LiFeHfTiO6 in R3
functional: DFT-LDA
max. atomic spin moment m_s: 3.673 Bohr magnetons

monoclinic As2SSe2 in C2/m, monoclinic, at p = 2 GPa
functional: r²SCAN+D4
remark: doubtful
strong optical absorption onset E_onset at 10 μm⁻¹: 1.225 eV
extinction coefficient at 589 nm: 2.001

tetragonal FeRu2V5 in I4/mmm, tetragonal, ε_[001] = -1%, uniaxial
functional: DFT-LDA
density of states N(E) averaged over approximately E_F ± 0.2 eV: 0.901 states/eV per atom

triclinic C6H6In2F2Se4 in P-1, triclinic, at p = 1 GPa
functional: HSE06+D3
computed E_g (direct): 3.878 eV

Na4Cd4P2BiSb in Pm, +1.12% shear strain between [100] and [010]
functional: PET-MAD-S 1.6 (machine-learned potential)
energy difference ΔE with respect to the unstrained lattice: 0.259 meV/atom
shear stress τ: 0.270 GPa

Cr2GaN in R3m, no spin
functional: r2SCAN meta-GGA
V/N: 11 Å³ per atom

Ni2Cu4Al9 in P-3m1
functional: DFT (PBEsol)
density of states N(E) averaged over approximately E_F ± 0.4 eV: 0.239 states/eV per atom

Gd3RuO7 in Cmcm, -0.75% biaxial strain in the (010) plane
functional: PET-OMat-S (machine-learned potential)
V/N: 13 Å³ per atom
measured: unstrained Gd3RuO7 (Cmcm): volume = 13.11 Å³/atom (diffraction)

HfTi4MoSi4 in P4/m, -2.4% uniaxial strain along [110]
functional: PBEsol+DMFT
maximum long-time d-shell magnetic moment in the paramagnetic phase: 0.085 Bohr magnetons
maximum instantaneous local moment of a d shell: 1.754 Bohr magnetons
mass enhancement m*/m: 1.108

W in Fm-3m
functional: optB88-vdW
density of states N(E) averaged over approximately E_F ± 0.2 eV: 1.318 states/eV per atom
Fermi velocity averaged over the Fermi surface: 4.650 10⁵ m/s

rhombohedral MoV2TaO6 in R3, rhombohedral, biaxially strained by +0.8% in the (0001) plane
functional: DFT-LDA
remark: doubtful: the cells may differ in a second way, such as a distortion that only some of them made, so their differences needn't come from the stated change
net magnetization: 0.3 μB/atom

trigonal HfSrP2O8 in P-3m1, trigonal
functional: MACE-MPA-0+D3(BJ) (machine-learned potential)
V/N: 14 Å³ per atom

trigonal PoSbBr in P3m1, trigonal
functional: HSE06+D3(BJ)
computed E_g: 0.5 eV

rock-salt SnTe in Fm-3m
functional: SCAN
remark: doubtful: it includes the strain energy of another functional's geometry
ΔE_f: -0.2 eV/atom
measured: formation enthalpy = -0.308 eV/atom

triclinic C6H14AgN4O12 in P-1, triclinic, biaxially strained by +1% in the (001) plane
functional: r²SCAN+D3(BJ)
remark: doubtful: the average over energy may be far from the value at the Fermi level itself, and can even change the other way
density of states N(E) averaged over approximately E_F ± 0.4 eV: 0.085 states/eV per atom

orthorhombic NiW4MoTa6 in Imm2, orthorhombic
functional: r2SCAN meta-GGA
computed E_g: 0.0 eV

tetragonal Sn2Ru2Sr in I4/mmm, tetragonal
functional: r2SCAN meta-GGA
computed E_g: 0.0 eV

rhombohedral C5N4 in R3c, rhombohedral, +6.75% shear, axes [1-100] and [11-20]
functional: rev-vdW-DF2
remark: doubtful
directionally averaged hole effective mass (harmonic mean): 2.817 mₑ

tetragonal Ni5Ag2 in I4/mmm, tetragonal
functional: EAM (force field)
remark: without LO-TO splitting
highest-frequency Γ mode without LO–TO splitting: 281 cm⁻¹

andalusite (Al2SiO5), at p = 16 GPa
functional: mBEEF
median optical transition energy E_med: 14.95 eV

Fe3CoMnNi in P4mm, -0.8% biaxial strain in the (001) plane
functional: rMS-RPBEl
density of states N(E) averaged over approximately E_F ± 0.2 eV: 0.966 states/eV per atom
spin polarization near E_F: -37.25 %
max. atomic spin moment m_s: 2.905 Bohr magnetons

rhombohedral Hg3MgS2Se2 in R3m, rhombohedral
functional: SevenNet-l3i5 (machine-learned potential)
remark: without LO-TO splitting
highest-frequency Γ mode without LO–TO splitting: 276 cm⁻¹

orthorhombic AgRb2P in Cmcm, orthorhombic
functional: DFT (PBEsol)
electron band mass: 0.37 mₑ

rhombohedral MnBO3 in R-3c, rhombohedral
functional: r2SCAN meta-GGA
R at 589 nm: 11.70 %
n(589 nm): 1.833
extinction coefficient at 589 nm: 0.527
n(193 nm): 1.783
extinction coefficient at 193 nm: 0.945

cubic Co4LaNaO8 in F-43m, cubic
functional: DFT (PBEsol)
remark: doubtful
directionally averaged hole effective mass (harmonic mean): 8.852 mₑ

orthorhombic PtCo7 in Fmm2, orthorhombic, same cell size and shape as Ru7Pt
functional: LAK
net magnetization: 1.7 μB/atom

trigonal Cu2Ni3Pt in P-3m1, trigonal
functional: EAM (force field)
G_Hill: 70.58 GPa
VRH Young's modulus: 187.8 GPa
elastic tensor component C11: 305.7 GPa
elastic tensor component C12: 139.9 GPa
elastic tensor component C13: 113.1 GPa
elastic tensor component C33: 313.9 GPa

NbMo3Se6Te2 in P3m1, +0.8% biaxial strain in the (0001) plane
functional: r²SCAN+D3(BJ)
energy difference ΔE with respect to the unstrained lattice: 1.626 meV/atom
average in-plane stress (tensile positive): 1.561 GPa

trigonal Zn3NiBa2Si2 in P3m1, trigonal
functional: r2SCAN meta-GGA
V/N: 23 Å³ per atom

tetragonal Ga2CuIr2CrHf2 in P-4m2, tetragonal
functional: r2SCAN meta-GGA
density of states N(E) averaged over approximately E_F ± 0.2 eV: 0.387 states/eV per atom
spin polarization near E_F: 73.32 %
max. atomic spin moment m_s: 3.240 Bohr magnetons

triclinic AlGaInSb3 in P1, triclinic, Cm configuration
functional: HSE06 hybrid DFT
remark: doubtful: the cells may differ in a second way, such as a distortion that only some of them made, so their differences needn't come from the stated change
density of states N(E) averaged over approximately E_F ± 0.4 eV: 0.338 states/eV per atom

scheelite-type NaO4I, biaxially strained by +0.5% in the (001) plane
functional: PET-OMAD-S (machine-learned potential)
V/N: 15 Å³ per atom
measured: unstrained NaO4I (I41/a): volume = 14.18 Å³/atom (diffraction)